First-principles data

Formula & Space group & System & Method & Calculated band gap [eV] & experimental value \\
\hline
Ta₃Nb₂C₅ & Immm & (010) surface plane, d_slab = 8.9 Å & HSE06 hybrid DFT & 0.0 & - \\
HfS₂ & R-3m & nanosheet, 1L & r²SCAN+D3(BJ) & 1.7 & bulk HfS2 (P-3m1): band gap = 2.06 eV (20 K, transmittance and thermoreflectance) \\